| formula | space group | case | functional | remark | result | measured |
|---|---|---|---|---|---|---|
| Ni2Cd3 | P-3m1 | - | DFT-LDA | - | computed band gap Eg 0.0 eV | - |
| ZrFeRhGa | F-43m | at 9 GPa | GGA-PBEsol | - | lowest zone-centre optic mode frequency (negative when imaginary) 209.8 1/cm | - |
| MnP-type WP | Pnma | +2% uniaxial strain along [100], other dimensions held | r2SCAN+SOC | - | computed band gap Eg 0.0 eV | unstrained WP (Pnma): band gap 0 eV (a metal, no gap) |
| NiGe | P4/nmm | -1.5% biaxial strain in the (110) plane | SCAN+rVV10 | - | volume per atom 12 Å3/atom | unstrained NiGe (Pnma): volume 13.40 Å³/atom (diffraction) |
| ZnCd₅S₄Se₂ | No. 8 | - | GW (G0W0@r2SCAN) | - | computed band gap Eg 2.0 eV | - |
| Mo₂TiTe₆ | No. 148 | - | rVV10 | - | D(E) averaged from about 0.2 eV below to about 0.2 eV above EF 0.573 states/eV per atom | - |
| Ba₂Sr₂AsSbBr₂ | No. 10 | - | r²SCAN | - | volume per atom 38 Å3/atom | - |
| AuRhIn₂ | No. 123 | on the lattice of IrRhIn2 | HSE | - | D(E) averaged from about 0.2 eV below to about 0.2 eV above EF 0.272 states/eV per atom; mean carrier speed at the Fermi energy 10.31 10⁵ m/s | - |
| AgInTe₂O₈ | No. 12 | - | r2SCAN+SOC | - | computed band gap Eg 0.3 eV | - |
| HgZn₄Te₅ | No. 160 | at 2 GPa | TM | - | computed band gap Eg 0.8 eV | - |
| ScNi₄Au | No. 216 | +2.4% uniaxial strain along [111] | GGA-PBEsol | - | computed band gap Eg 0.0 eV | - |
| MgBi2O6 | P42/mnm | +3% uniaxial strain along [001] | AM05 | - | volume per atom 13 Å3/atom | - |
| Hg₃SeTe₂ | No. 119 | -1.5% uniaxial strain along [100] | BEEF-vdW | - | volume per atom 36 Å3/atom | - |
| LaAgZnAl₂ | No. 44 | - | GGA-PBEsol | - | electrical resistivity at 300 K 20 micro-ohm cm | - |
| Ga₄AlP₂Sb₃ | No. 160 | - | SevenNet-0 (machine-learned potential) | without LO-TO splitting | maximum zone-center phonon frequency (no LO-TO splitting) 334 1/cm | - |
| TlGaCl2F4 | C2/m | - | PET-MAD-S 1.6 (machine-learned potential) | doubtful: the cell and its end members may not have kept one structure | ΔH_mix relative to TlGaF₆ (R3̄) and TlGaCl₆ (R3̄) 23.81 meV atom⁻¹ | - |
| NaInSe₂ | No. 164 | -1% biaxial strain in the (0001) plane | r2SCAN+rVV10 | - | E_strain 1.828 meV atom⁻¹; mean in-plane normal stress in the tension-positive convention -1.253 GPa | - |
| 2H-gold | - | +1% uniaxial strain along [11-20], other dimensions held | HSE | without LO-TO splitting | maximum zone-center phonon frequency (no LO-TO splitting) 140 1/cm | - |
| Au₂AlAsS₄ | No. 1 | - | MACE-MPA-0+D3(BJ) (machine-learned potential) | - | bulk elastic modulus 24 GPa | - |
| rock-salt indium phosphide | - | -1% biaxial strain in the (110) plane | DFT-LDA | - | D(E) averaged from about 0.2 eV below to about 0.2 eV above EF 0.507 states/eV per atom; mean carrier speed at the Fermi energy 7.868 10⁵ m/s; E_strain 2.281 meV atom⁻¹; mean in-plane normal stress in the tension-positive convention -1.744 GPa | - |
| HfSnS₄ | No. 164 | 1 + 1 superlattice | PET-MAD-S 1.6+D3(BJ) (machine-learned potential) | - | lattice thermal conductivity (κxx + κyy + κzz)/3 at room temperature 9.934 W/m-K; phonon thermal conductivity κph in the plane normal to c at room temperature 14.51 W/m-K; c-axis lattice thermal conductivity at room temperature 0.778 W/m-K; average lattice thermal conductivity of the isotopically pure crystal at room temperature 10.12 W/m-K | - |
| Ag₂CdSnS₂Se₂ | No. 42 | - | r²SCAN | - | formation energy from the elements -0.4 eV/atom | - |
| RaSrF₂ | No. 166 | - | GGA-PBEsol | without LO-TO splitting | maximum zone-center phonon frequency (no LO-TO splitting) 280 1/cm | - |
| HfNbCN | No. 160 | - | DFT-LDA | - | D(E) averaged from about 0.2 eV below to about 0.2 eV above EF 0.327 states/eV per atom; mean carrier speed at the Fermi energy 6.832 10⁵ m/s; free-carrier plasma energy averaged over all directions 6.443 eV; unscreened plasma energy in the basal plane 7.017 eV; intraband plasma frequency ωp (E ∥ c) 5.106 eV; orientation-averaged ρλ product 9.053 10⁻¹⁶ Ω m² | - |